Computed values

tetragonal Sr$_{2}$HfZrO$_{6}$ [No. 123], on the lattice of Ba2HfZrO6 / HSE03 / computed energy band gap: 4.69 eV
cubic LaPt$_{4}$In [No. 216], +1% biaxial strain in the (001) plane / PW91 / computed energy band gap: 0.00 eV
rhombohedral Ge$_{2}$Si$_{3}$ [No. 160], +3.6% shear strain between [11-20] and [0001] / PET-MAD-S 1.6 (machine-learned potential) / E$_{strain}$: 3.606 meV/atom / stress in shear: 1.546 GPa
rhombohedral LaNi$_{3}$B$_{4}$O$_{12}$ [No. 155] / SevenNet-0 (machine-learned potential) / G$_{Hill}$: 17.42 GPa / E$_{Hill}$: 49.23 GPa / stiffness matrix element C11: 149.5 GPa / stiffness matrix element C12: 134.1 GPa / stiffness matrix element C13: 58.53 GPa / stiffness matrix element C33: 104.7 GPa
orthorhombic CZTSe [No. 39] / PBE / V/N: 24.2 Å^3/atom [measured: Cu2ZnSnSe4 (I-42m): volume 22.93 Å³/atom (diffraction)]
tetragonal MgZnO$_{2}$ [No. 115] / PET-MAD-S 1.6 (machine-learned potential) (remark: without LO-TO splitting) / maximum zone-center phonon frequency (no LO-TO splitting): 544 1/cm
tetragonal W$_{2}$GeSi$_{3}$ [No. 109] / PBEsol (remark: doubtful: it includes the strain energy of another functional's geometry) / formation energy per atom: -0.31 eV/atom
cubic Li$_{4}$Br$_{3}$Cl [No. 221], +3.38% shear strain between [001] and [110] / HSE06@PBE / computed energy band gap: 6.21 eV
monoclinic Co$_{4}$B$_{3}$ [No. 15] / LDA / net magnetization: 0.07 μB per atom
Pt [Fm-3m] / rSCAN / V/N: 15.3 Å^3/atom [measured: volume 15.08 Å³/atom (diffraction)]
trigonal Rh$_{3}$Si$_{2}$ [No. 164], +1% biaxial strain in the (0001) plane / PBEsol / V/N: 13.8 Å^3/atom
AgBSi [P63/mmc] / PBE (remark: doubtful: it includes the strain energy of another functional's geometry) / formation energy per atom: 0.40 eV/atom